DFT results

formula	space group	case	theory	remark	result	lab value
BiAs2InSe2Te4	#6	-3% biaxial strain in the (001) plane	rev-vdW-DF2	-	energy relative to the unstrained cell 11.97 meV/atom; mean in-plane stress, positive in tension -2.270 GPa	-
Pd3Se4	#227	-	PBEsol+SOC	-	calculated band gap 0.00 eV	-
C16H14IN3Se2	#1	-	r2SCAN+D3(BJ)	-	volume 11.7 Å³ per atom	-
SrTiNiAs2	#22	-	GGA-PBEsol	-	energy of formation -0.85 eV per atom	-
C2H3CuClN	#11	-	r2SCAN+D3(BJ)	-	volume 12.1 Å³ per atom	-
Rb2GeSb2	#72	-	GGA-PBEsol	without LO-TO splitting	top optical phonon 225 cm⁻¹	-
NbMoWPt2Si6	#1	P1 order with 100% unlike pairs	r²SCAN	-	energy of formation -0.28 eV per atom	-
Dy3Zn3Si2Ge	#189	-	MACE-MPA-0 (machine-learned potential)	-	volume 19.5 Å³ per atom	-
GeHfO3	Pm-3m	at 9 GPa	MS-PBEl	doubtful	hole mass (harmonic mean over directions) 1.553 m_e	-
Sn2Si4C5Ge	#25	at 15 GPa	HISS	-	calculated band gap 0.00 eV	-
NaAlSe2	#122	+1.6% uniaxial strain along [110], other dimensions held	HSE06	-	mean electron mass 0.23 electron masses	-
CaFe2C2	I4/mmm	at 2 GPa	r2SCAN+SOC	-	density of states within about 0.2 eV of the Fermi level 0.499 states/eV per atom	-
4H-tin(IV) sulfide	-	+2% uniaxial strain along [11-20]	r²SCAN	-	calculated band gap 1.54 eV	unstrained SnS2 (4-layer polytype, P63mc): band gap 2.22 eV (optical absorption)
YCu2O4	I41/a	+1.5% biaxial strain in the (001) plane	r²SCAN	-	volume 11.1 Å³ per atom	-
MoPtPdCu	#216	-	PET-OMat-S (machine-learned potential)	doubtful: the cell is unstable against strain in DFT	elastic constant C11 150.6 GPa; elastic constant C12 227.2 GPa; elastic constant C44 80.05 GPa	-
LiVPtCd	F-43m	-	optB88-vdW	-	Poisson's ratio (Hill average) 0.362; longitudinal speed of sound in a polycrystal 4.252 km/s; transverse speed of sound in a polycrystal 1.978 km/s; elastic Debye temperature 266.6 K	-